[HLE17] ZrSnS4 (Pmn2_1), sheet, layer count 2: average electron effective mass = 0.38 m_0
[r²SCAN] InGa2Al3P6 (P3m1), neutral In vacancy, 48-atom cell, μ_i = μ_i(pure element) (remark: doubtful): formation enthalpy = 3.9 eV
[GGA-PBEsol] Sr5V4O15 (P-3m1): average electron effective mass = 0.90 m_0
[LDA] ordered Cd0.75Zn0.25O (Cmmm): calculated VBM–CBM gap = 0.0 eV; vs experiment: Cd0.75Zn0.25O (alloy, Fm-3m): optical gap = 2.8 eV
[r²SCAN] La2PtSi2 (C2/m), neutral Pt vacancy, 30-atom cell: average displacement of first-nearest-neighbor atoms away from the defect site = 0.103 Å, maximum host-atom displacement = 0.141 Å
[GGA-PBEsol] YPd8Ga4 (C2/m), In substituting for Ga, 1 in 8 (remark: doubtful: it relaxed to a cell whose proportions differ from the given one's by over 8%): electronic DOS in a window of about ±0.4 eV centered on the Fermi energy = 0.412 states/eV per atom
[r²SCAN] CuGe2P3 (Imm2): electronic DOS in a window of about ±0.4 eV centered on the Fermi energy = 0.078 states/eV per atom
[HSEsol] CoNb3S6 (P6_322), Nb-site Sb (site 1 of 2), 1 in every 12 substituted (remark: doubtful: a missing or small moment may come from starting with too little spin, or none): electronic DOS in a window of about ±0.4 eV centered on the Fermi energy = 0.241 states/eV per atom
[r²SCAN] Mg2SiO4 (P-3m1), Cu substituting for Mg (site 2 of 2), 1 in 12: net μ_spin per cell = 1 Bohr magnetons, highest spin moment of any atom = 0.681 Bohr magnetons
[HISS] Ru3Co3Ge2Si4 (Amm2): electronic DOS in a window of about ±0.4 eV centered on the Fermi energy = 0.199 states/eV per atom, electron spin polarization in an energy window around E_F = 31.31 %, highest spin moment of any atom = 1.494 Bohr magnetons
[GGA-PBEsol] ordered Sn0.6Ge0.1Si0.3 (P1), neutral Si vacancy (next to 1 Ge and 3 Si), periodic cell with 30 atoms (remark: doubtful: a label or description may not fit the structure that was computed): average displacement of first-nearest-neighbor atoms away from the defect site = -0.474 Å
[PET-OMat-S (machine-learned potential)] Sc6BSe5 (C2/m), Br substituting for Se (site 3 of 3), 1 in 15: substitution energy E_sub = 1.0 eV